Simulation summary

Task: estimate the r2SCAN, with the LDA for the positron result for Li$_2$ZrN$_2$ (P-3m1, trigonal) (vacancy: N).
Answer: positron bulk lifetime τ$_b$ 158 ps and fraction of the positron density within 2 Å of the N vacancy 15 %

Q: What does an optimally tuned hybrid (PBE-based, with a spin-orbit correction) give for smithsonite (ZnCO$_3$)?
A: The offset of the lowest direct gap above the band gap, calculated with the optimally tuned hybrid is 1.01 eV.

Task: estimate the r2SCAN+rVV10 result for Pb$_3$SnTe$_4$ (P4/mmm, tetragonal).
Answer: ρ 7.73 g/cm³, formation energy with respect to competing phases 5 meV per atom and cohesion energy 3.28 eV atom⁻¹

Q: What does DFT (r2SCAN) give for VFe3Si2 (P-3m1)?
A: The E$_{form}$ of the lowest-energy stoichiometric antisite pair is -0.14 eV.

Q: What does r2SCAN+rVV10 give for Eu$_7$GdEr$_8$Te$_{16}$ (R-3m, rhombohedral)?
A: The ρ is 7.89 g/cm³, the formation energy with respect to competing phases is 5 meV per atom and the N(E$_F$) is 0.43 per eV per atom.

Q: What does r2SCAN+rVV10 give for K$_2$MgSnTe$_4$ (I-42m, tetragonal)?
A: The ρ is 4.50 g/cm³, the formation energy with respect to competing phases is -26 meV per atom and the cohesion energy is 3.06 eV atom⁻¹.

Task: estimate the hybrid DFT (HSE06) result for SrCa3Mg4Si8O24 (P2).
Answer: computed energy band gap 6.96 eV

Q: What does r2SCAN+U+rVV10 give for MoAs2O7 (P21/c)?
A: The ρ is 4.27 g/cm³ and the formation energy with respect to competing phases is 30 meV per atom.

Task: estimate the HSE06, as a correction to r2SCAN+rVV10 result for a (11-1) slab of Ag$_2$ZnGeTe$_3$S (Cm, monoclinic).
Answer: IP_HSE06 5.27 eV and depth of the HSE06 conduction band minimum below the vacuum level 4.67 eV

Task: estimate the an optimally tuned hybrid result for CO (Pnma, orthorhombic).
Answer: computed energy band gap 11.55 eV

Task: estimate the DFT (r2SCAN) result for MgAg$_6$Al (P4/mmm, tetragonal).
Answer: magnetization M 0.00 μB/atom

Task: estimate the DFT (r2SCAN) result for the (021) surface of Cu4Te5Se (Pmmn).
Answer: work function φ 4.82 eV

Task: estimate the DFT (r2SCAN) result for Sr2Ru3O10 (P-1).
Answer: modulus of rigidity 29 GPa and E-modulus 77 GPa

Q: What does DFT (r2SCAN) give for a (10-11) slab of Zn$_{18}$NbW$_{17}$N$_{36}$ (P-6m2, hexagonal)?
A: The E$_{surf}$ is 2.11 J/m².

Task: estimate the r2SCAN+rVV10 result for In$_8$BiAs$_7$ (F-43m, cubic).
Answer: magnetization M 0.00 μB/atom

Experiment gives Zr2Fe12P7 (P-6) a volume of 12.00 Å³/atom (diffraction).
Task: estimate the DFT (r2SCAN) result for Zr$_2$Fe$_{12}$P$_7$ (P-6, hexagonal).
Answer: atomic volume 11.7 Å^3/atom

Task: estimate the r2SCAN+rVV10 result for the (100) surface of Bi2O2(TeO3) (Aem2).
Answer: electron affinity χ from a semilocal functional 3.00 eV and semilocal ionization energy 5.50 eV

Q: What does DFT (r2SCAN) give for the (110) surface of Sr4Ti5Si4O22 (C2/m)?
A: The E$_{surf}$ is 1.20 J/m².

Q: What does r2SCAN+rVV10 give for AsTeS$_5$ (P1, triclinic)?
A: The magnetization M is 0.00 μB/atom.

Task: estimate the DFT (r2SCAN) result for the (130) surface of Ti4InN2 (Cmcm).
Answer: work function φ 3.83 eV

Q: What does RPBE give for a (11-20) slab of Mn$_2$Co$_3$Si (P6$_3$/mmc, hexagonal) (slab: large)?
A: The RPBE-calculated oxygen adsorption energy ΔE_O* is -0.689 eV.

Task: estimate the r2SCAN+rVV10, against HSE06's band edges result for a Te vacancy in CdZnTe$_2$ (I-42d, tetragonal).
Answer: position of the defect's donor level below E$_{CBM}$ 1.21 eV, acceptor level above the VBM 1.62 eV and depth of the defect's deepest level from the nearer band edge 0.67 eV

Q: What does G0W0@r2SCAN, with the vacuum from r2SCAN give for a (0001) slab of palmierite-type Ba$_3$Nb$_2$O$_8$ (R-3m, rhombohedral) (atoms: as cut)?
A: The ionization energy (G0W0) is 5.17 eV and the electron affinity χ at the G_0W_0 level is -1.55 eV.

Task: estimate the hybrid DFT (HSE06) result for Sr$_5$Ti$_2$N$_6$ (C2/c, monoclinic).
Answer: computed energy band gap 2.59 eV